Measurements on AlAs (F-43m) find a volume of 22.67 Å³/atom (diffraction).
Q: What does PBE give for WZ aluminum arsenide?
A: The V/N is 23.5 A^3/atom.

Q: What does SevenNet-l3i5+D3(BJ) (machine-learned potential) give for AgSbO<sub>2</sub> [No. 99]?
A: The lowest zone-center optical phonon frequency (negative if imaginary) is 81.84 1/cm.

Task: estimate the PBE+D3(BJ) result for AuBr (gold monobromide) [No. 138] (+2.4% biaxial (001) strain at constant perpendicular cell length).
Answer: effective mass of electrons 0.74 mₑ

Task: estimate the PBE+D3(BJ) result for PtSSe [No. 2] (P-1 ordered phase, 62% dissimilar pairs).
Answer: density 9.106 g/cm^3, average nearest-neighbor distance 2.437 Å, a-axis length 6.018 Å, b-axis lattice constant 6.032 Å and lattice constant c 7.349 Å

Task: estimate the rev-vdW-DF2 result for SnCu<sub>2</sub>ZnO<sub>4</sub> [No. 99] (at p = 3 GPa).
Answer: (V − V<sub>0</sub>)/V<sub>0</sub> -8.462 %

Task: estimate the LDA result for B2 nickel monoaluminide.
Answer: near-Fermi-level density of states (DOS, window half-width ≈ 0.2 eV) 0.397 states/eV per atom and Fermi-surface average of v<sub>F</sub> 7.195 10⁵ m/s

Measurements on Cs2PtI6 (Fm-3m) find a = 11.37 Å (powder).
Q: What does r²SCAN give for Cs2PtI6 [Fm-3m]?
A: The a-axis length is 11.57 Å, the density is 5.245 g/cm^3 and the average nearest-neighbor distance is 3.010 Å.

Task: estimate the PBEsol+D3(BJ) result for InAl2BP4 [P3m1] (remark: without LO-TO splitting).
Answer: highest Γ-point phonon frequency 690 1/cm

Task: estimate the SevenNet-0 (machine-learned potential) result for ordered NiGe<sub>0.5</sub>Si<sub>0.5</sub> [No. 31] (-3.6% uniaxial strain parallel to [100]).
Answer: V/N 12.9 A^3/atom

Q: What does r²SCAN give for Zr2Ta2WRe [C2/m]?
A: The near-Fermi-level density of states (DOS, window half-width ≈ 0.2 eV) is 0.575 states/eV per atom.

Task: estimate the r²SCAN result for Sn<sub>4</sub>PbSe<sub>5</sub> [No. 139] (+2.4% biaxial (001) strain at constant perpendicular cell length).
Answer: calculated bandgap 0.00 eV

Task: estimate the PBE+U result for Na2Ti4Cr2O13 [C2/m].
Answer: net magnetization 0.19 μB per atom

Q: What does PBEsol give for SbTaSe<sub>4</sub> [No. 65]?
A: The near-Fermi-level density of states (DOS, window half-width ≈ 0.2 eV) is 0.273 states/eV per atom.

Q: What does PBE give for IrRu<sub>3</sub>O<sub>8</sub> [No. 65] (ε<sub>biax</sub> = -2% in the (010) plane)?
A: The near-Fermi-level density of states (DOS, window half-width ≈ 0.4 eV) is 0.569 states/eV per atom, the energy relative to the unstrained structure is 18.77 meV per atom and the average in-plane stress (tensile positive) is -14.20 GPa.

Q: What does r2SCAN+rVV10 give for GePb<sub>4</sub>C<sub>5</sub> [No. 160]?
A: The near-Fermi-level density of states (DOS, window half-width ≈ 0.2 eV) is 0.421 states/eV per atom.

Task: estimate the LDA result for Pb5ZnS4Se2 [Amm2] (remark: doubtful: it includes the strain energy of another functional's geometry).
Answer: E<sub>form</sub> -0.42 eV per atom

Task: estimate the MACE-MPA-0 (machine-learned potential) result for Pb<sub>2</sub>SbNbO<sub>6</sub> [No. 123].
Answer: lowest zone-center optical phonon frequency (negative if imaginary) -180.9 1/cm

Task: estimate the PBEsol result for ZnLu<sub>2</sub>S<sub>4</sub> [No. 227].
Answer: orientationally averaged effective hole mass (harmonic average) 0.420 mₑ, modulus of rigidity (Hill average) 32.68 GPa, E<sub>VRH</sub> 86.03 GPa, C11 112.0 GPa, C12 60.95 GPa and C44 38.58 GPa

Task: estimate the PET-OMat-S (machine-learned potential) result for Ru4Pt [P-3m1].
Answer: V/N 14.2 A^3/atom

Q: What does r²SCAN give for CdZnS2 [Ima2]?
A: The a-axis length is 7.963 Å, the b-axis lattice constant is 8.003 Å, the lattice constant c is 11.23 Å, the density is 4.489 g/cm^3, the average nearest-neighbor distance is 2.388 Å and the minimum distance from S to its nearest neighbors is 2.314 Å.

Q: What does PBEsol give for ZrPb<sub>2</sub>GeN<sub>4</sub> [No. 8]?
A: The a-axis length is 9.650 Å, the b-axis lattice constant is 5.929 Å, the lattice constant c is 5.408 Å, the density is 8.119 g/cm^3, the average nearest-neighbor distance is 2.005 Å and the lattice angle β of the conventional cell is 123.0 deg.

Q: What does PET-OMAD-S (machine-learned potential) give for ordered Sn<sub>1.5</sub>Ge<sub>0.5</sub>C [No. 156] (at p = 12 GPa)?
A: The V/N is 17.3 A^3/atom.

Q: What does PBEsol give for Fe<sub>5</sub>Mn<sub>5</sub>B<sub>4</sub>Si<sub>2</sub> [No. 8]?
A: The a-axis length is 7.762 Å, the b-axis lattice constant is 10.12 Å, the lattice constant c is 5.488 Å, the density is 7.114 g/cm^3, the average nearest-neighbor distance is 2.090 Å and the lattice angle β of the conventional cell is 135.0 deg.

Task: estimate the PBEsol result for Nb<sub>3</sub>Si [No. 221] (lattice parameters set to Nb<sub>3</sub>Ge values) (remark: doubtful).
Answer: near-Fermi-level density of states (DOS, window half-width ≈ 0.2 eV) 0.976 states/eV per atom and Fermi-surface average of v<sub>F</sub> 2.953 10⁵ m/s

Task: estimate the PBEsol result for Sr<sub>2</sub>RbCsI<sub>6</sub> [No. 123].
Answer: a-axis length 6.333 Å, lattice constant c 12.67 Å, density 3.776 g/cm^3, average nearest-neighbor distance 3.427 Å, minimum distance from Cs to its nearest neighbors 4.478 Å and distance from cesium to the furthest atom in its first coordination sphere 4.489 Å

Task: estimate the LDA result for InSc<sub>3</sub>S<sub>3</sub>Se<sub>3</sub> [No. 160].
Answer: V/N 21.8 A^3/atom

Q: What does GFN1-xTB (tight binding) give for SnTi<sub>3</sub>O<sub>8</sub> [No. 12] (ε<sub>biax</sub> = -1.2% in the (001) plane)?
A: The calculated direct gap E<sub>g</sub>,dir is 1.523 eV.

Measurements on ZrO2 (P21/c) find a smallest direct gap of 5.3 eV (monoclinic, electron energy loss spectroscopy).
Task: estimate the HSE06@PBE result for baddeleyite (zirconium dioxide).
Answer: calculated direct gap E<sub>g</sub>,dir 5.637 eV

Task: estimate the SevenNet-l3i5 (machine-learned potential) result for Ni<sub>3</sub>CoGe<sub>2</sub>Si<sub>2</sub> [No. 6] (ε<sub>biax</sub> = +0.5% in the (001) plane).
Answer: V/N 12.8 A^3/atom

Task: estimate the PBEsol result for GaInPSb [No. 156] (lattice parameters set to InGaAsSb values).
Answer: lowest zone-center optical phonon frequency (negative if imaginary) 43.99 1/cm

Task: estimate the PBEsol+D3 result for ordered Ga<sub>0.5</sub>Al<sub>0.5</sub>N [No. 156] (+2% uniaxial strain parallel to [1-100]).
Answer: orientationally averaged effective hole mass (harmonic average) 0.597 mₑ

Q: What does r²SCAN give for hexagonal close-packed cadmium metal (ε<sub>biax</sub> = +2% in the (0001) plane) (remark: without LO-TO splitting)?
A: The highest Γ-point phonon frequency is 98 1/cm.